Calculated properties

Formula	Space group	System	measured	Method	Remark	Theoretical direct band gap [eV]
fluorite-type O2Si	Fm-3m, no. 225	-	O2Si (P42/mnm): optical gap = 8.75 eV (single crystal, 290 K, optical absorption threshold)	HSE06@PBE	-	3.639
GaI3	-	2D form	-	LDA	-	1.376
B2NP	R3m, no. 160	biaxial ε∥ = -1%, (0001) plane	-	B3LYP	-	2.985
GaInO3	R-3, no. 148	-	GaInO3 (β-Ga2O3 type, C2/m): band gap = 3.3 eV (approximate)	HSE06@PBE	-	3.143
rhombohedral Bi2Se3	R-3m, no. 166	-	band gap = 0.3 eV (298 K)	PBE0	-	1.071
PtS7SeSn3	R3m, no. 160	+1% [0001] uniaxial strain	-	HSE06@PBE	-	1.518
O9Pb3Ti2Zr	Pmm2, no. 25	biaxial ε∥ = -1%, (100) plane	-	r2SCAN	-	2.664
Al2As2In2PSb	Pm, no. 6	biaxial ε∥ = +1%, (100) plane	-	PBE	-	0.306
Al5As6Ga	Pm, no. 6	-	-	PBE0@PBE	-	2.706
AlBN2	R3m, no. 160	biaxial ε∥ = +0.5%, (0001) plane	-	PBE0@PBE	-	6.029
AlGa3O6	Cm, no. 8	-	Al0.5Ga1.5O3 (alloy, monoclinic beta, C2/m): band gap = 5.15 eV (film, XPS energy loss onset)	PBEsol	-	2.680
Al2AsInP2	P3m1, no. 156	-	-	PBE	-	0.936
wurtzite ZnO	P63mc	-	band gap = 3.37 eV (wurtzite)	GW (G₀W₀@LDA)	-	2.397
Br2CdO2Zr	P4mm, no. 99	at p = 4 GPa	-	HSE06@PBE	-	2.866
MoS3	-	2D form, +1.5% uniaxial strain along the shortest lattice vector	-	PBE	doubtful: the cells may differ in a second way, such as a distortion that only some of them made, so their differences needn't come from the stated change	1.275
HfO8Si2Zr	I-4, no. 82	-	-	r²SCAN+rVV10	-	4.959